First-principles data

Al3 O6 Sc1 (R3, No. 146), Zn_Sc, 1 in 4 | PBEsol | calculated widest gap near the Fermi level 5.011 eV | calculated gap between filled and empty levels 0.000 eV
K2TaNbO6 (Amm2) | r²SCAN | calculated widest gap near the Fermi level 2.239 eV | calculated gap between filled and empty levels 2.239 eV [measured: KTa0.5Nb0.5O3 (alloy): band gap = 3.6 eV]
ordered WS1.5Te0.5 (P-3m1, No. 164) | HSE06 | calculated widest gap near the Fermi level 0.707 eV | calculated gap between filled and empty levels 0.707 eV
ordered ZnS0.5Se0.5 (P3m1, No. 156) | PW91 | calculated widest gap near the Fermi level 1.273 eV | calculated gap between filled and empty levels 1.273 eV
ordered ZnSe0.5Te0.5 (P3m1, No. 156), neutral Vac_Zn (next to 3 Se and 1 Te), 36-atom cell | PBE | calculated widest gap near the Fermi level 0.773 eV | calculated gap between filled and empty levels 0.000 eV [measured: undoped ZnSe0.5Te0.5 (alloy, F-43m): band gap = 2.3 eV]
ordered Hg0.5Zn0.5S (Cm, No. 8), Se_S (site 3 of 6), 1 in 18 | LDA | calculated widest gap near the Fermi level 0.295 eV | calculated gap between filled and empty levels 0.295 eV
TiSiO4 (titanium orthosilicate) (F-43m, No. 216), neutral Vac_O, 24-atom cell | PBE0 | calculated widest gap near the Fermi level 4.670 eV | calculated gap between filled and empty levels 4.670 eV
SrH2 (strontium hydride) (Fm-3m, No. 225) | PBE+D3 | calculated widest gap near the Fermi level 0.818 eV | calculated gap between filled and empty levels 0.818 eV
Zn5S3Se2 (Cm), Br substituting for S (site 2 of 3), 1 in 9 | PBEsol | calculated widest gap near the Fermi level 1.215 eV | calculated gap between filled and empty levels 0.000 eV
Al1 As4 Ga5 P2 (Pm, No. 6), neutral P_As (site 3 of 4), 24-atom cell | HSE06@PBE | calculated widest gap near the Fermi level 1.845 eV | calculated gap between filled and empty levels 1.845 eV
ordered In0.25Ga0.75N (Amm2, No. 38), under -0.5% of biaxial strain in the (010) plane ({110} on the underlying cubic axes) | PBE | calculated widest gap near the Fermi level 0.659 eV | calculated gap between filled and empty levels 0.659 eV [measured: In0.25Ga0.75N (alloy, P63mc): band gap = 2.55 eV (film, 105 nm, 295 K, optical transmission)]
ordered GaP0.2As0.8 (Cm, No. 8), Sb_As (site 3 of 4), 1 in 12 | HSE06@PBE | calculated widest gap near the Fermi level 1.270 eV | calculated gap between filled and empty levels 1.270 eV [measured: undoped GaP0.2As0.8 (alloy, F-43m): band gap = 1.62 eV (300 K)]
hexagonal Gd2O3 (P-3m1) | HSEsol | calculated widest gap near the Fermi level 5.173 eV | calculated gap between filled and empty levels 5.173 eV | largest spin moment on one atom 6.842 μB [measured: Gd2O3 (bixbyite, Ia-3): band gap = 5.3 eV]
zinc-blende GaAs (F-43m), neutral As-on-Ga antisite, 32-atom cell | HSE06@PBE | calculated widest gap near the Fermi level 0.469 eV | calculated gap between filled and empty levels 0.469 eV [measured: undoped GaAs (F-43m): band gap = 1.42 eV (300 K, bulk)]
HfSnO4 (I41/amd), Sb substituting for Hf, 1 in 4 | PBEsol | calculated widest gap near the Fermi level 0.633 eV | calculated gap between filled and empty levels 0.000 eV
ordered Cs0.25K0.75Br (Im-3m, No. 229), Te_Br, 1 in 16 | PBE | calculated widest gap near the Fermi level 2.708 eV | calculated gap between filled and empty levels 0.241 eV
Al1 Ga5 N6 (Cm, No. 8), Zn_Ga (site 3 of 5), 10% Zn | HSEsol | calculated widest gap near the Fermi level 2.507 eV | calculated gap between filled and empty levels 0.000 eV | net spin moment of the cell 0.993 μB | largest spin moment on one atom 0.201 μB
O6 Sc1 Y3 (R3, No. 146), Bi_Y (site 2 of 3), 1 in 9 | r2SCAN0 | calculated widest gap near the Fermi level 5.484 eV | calculated gap between filled and empty levels 5.484 eV
Na4LiF5 (R-3m), neutral Li-on-Na antisite (site 2 of 2), 30-atom cell | BLYP | calculated widest gap near the Fermi level 6.524 eV | calculated gap between filled and empty levels 6.524 eV
Cd2 Te3 Zn1 (P3m1, No. 156), neutral Vac_Te (site 4 of 6), 36-atom cell | HSE06@PBE | calculated widest gap near the Fermi level 1.360 eV | calculated gap between filled and empty levels 1.360 eV
O7 Sc1 Si2 Y1 (C2, No. 5), neutral Vac_O (site 2 of 4), 33-atom cell | PBEsol | calculated widest gap near the Fermi level 2.878 eV | calculated gap between filled and empty levels 2.878 eV
BiSbTe3, neutral Bi-on-Sb antisite in a sheet, 20-atom cell | HSE06@PBE | calculated widest gap near the Fermi level 1.242 eV | calculated gap between filled and empty levels 1.242 eV
Se1 Te2 Zn3 (I-4m2, No. 119), neutral Vac_Se, 30-atom cell | HSE06@PBE | calculated widest gap near the Fermi level 2.282 eV | calculated gap between filled and empty levels 2.282 eV
Ga3 In5 S3 Se5 (P1, No. 1), neutral Se_In (site 5 of 5), 32-atom cell | PBE+D4 | calculated widest gap near the Fermi level 0.383 eV | calculated gap between filled and empty levels 0.383 eV
HfSn3O8 (Pmmm), neutral O vacancy (site 4 of 4), 24-atom cell | HSE06 | calculated widest gap near the Fermi level 1.501 eV | calculated gap between filled and empty levels 1.501 eV
perovskite potassium magnesium fluoride (Pm-3m, No. 221), Zn_Mg, 1 in 8 | r²SCAN | calculated widest gap near the Fermi level 7.360 eV | calculated gap between filled and empty levels 7.360 eV
K1 Na1 Se1 (F-43m, No. 216) | HSEsol | calculated widest gap near the Fermi level 2.860 eV | calculated gap between filled and empty levels 2.860 eV
LaYTa2O8 (C2), Zr substituting for Y, 1 in 4 | HSE06 | calculated widest gap near the Fermi level 4.542 eV | calculated gap between filled and empty levels 0.914 eV | net spin moment of the cell 1 μB | largest spin moment on one atom 0.410 μB
phoenicochroite (CrPb2O5), neutral H_i, 32-atom cell | r²SCAN | calculated widest gap near the Fermi level 1.057 eV | calculated gap between filled and empty levels 0.704 eV [measured: CrPb2O5 (C2/m): band gap = 2.4 eV (film, spectral photoconductivity)]
InGaZnO4 (IGZO) (R3m, No. 160), Li_Zn, 1 in 4 | PBEsol | calculated widest gap near the Fermi level 1.486 eV | calculated gap between filled and empty levels 0.000 eV [measured: undoped InGaZnO4 (R-3m): band gap = 3.27 eV (powder, optical gap)]
Ga1 P1 S1 Zn1 (R3m, No. 160) | LDA | calculated widest gap near the Fermi level 1.675 eV | calculated gap between filled and empty levels 1.675 eV
ordered Sn0.5Si0.5O2 (P21, No. 4), neutral O_i, 24-atom cell | HSE06@PBE | calculated widest gap near the Fermi level 4.053 eV | calculated gap between filled and empty levels 4.053 eV